Computed values

According to r2SCAN with spin-orbit coupling, perovskite LaRhO3 (at the r2SCAN geometry) has a computed bandgap of 0.8 eV. Experiment gives LaRhO3 (Pnma) a band gap of 1.35 eV. At the G₀W₀@r2SCAN, plus r2SCAN's shift by spin-orbit coupling level, KZn4(BO3)3 (P2/c) (on the r2SCAN structure) shows a computed bandgap of 5.9 eV. At the B3LYP level, Ba2ZnWO6 (Fm-3m) (at the r2SCAN geometry) shows a computed bandgap of 4.9 eV. At the mTASK level, CuP2 (P21/c) (at the r2SCAN geometry) shows a computed bandgap of 1.3 eV. In experiments on it, the band gap is 1.55 eV (optical absorption edge at room temperature). According to HSE06, corrected for spin-orbit coupling, cubic CsSnCl3 (Pm-3m) has a computed bandgap of 1.1 eV. Experimentally, it has a band gap of 2.83 eV (cubic perovskite, powder, 300 K, UV-visible diffuse reflectance). At the BLYP level, SrB4O7 (Pmn21) shows a computed bandgap of 7.1 eV. As measured, it has an optical gap of 10.33 eV (orthorhombic Pmn21, optical absorption edge). According to HSE06, Na2CdSnS4 (C2) has a computed bandgap of 3.1 eV. At the vdW-DF2 level, wurtzite MgTe (P63mc) shows a computed bandgap of 2.1 eV. In the lab, it shows a band gap of 3.49 eV (β, wurtzite, direct). According to LAK, sanmartinite (ZnWO4) has a computed bandgap of 3.5 eV. At the an optimally tuned hybrid with spin-orbit coupling level, Hg3AsS4Br (P63mc) (at the r2SCAN geometry) shows a computed bandgap of 2.6 eV. Experiment gives it an optical gap of 2.43 eV (taken as an indirect gap, at room temperature, from a Tauc plot of absorption, on a single crystal). At the mTASK level, B2 CsI (structure from r2SCAN with the rVV10 vdW correction) shows a computed bandgap of 6.9 eV. Measurements on it find a band gap of 6.4 eV (host lattice of activated phosphor). According to PBE0, trigonal Se (P3221) has a computed bandgap of 3.1 eV. Experiment gives it a band gap of 1.8 eV (298 K).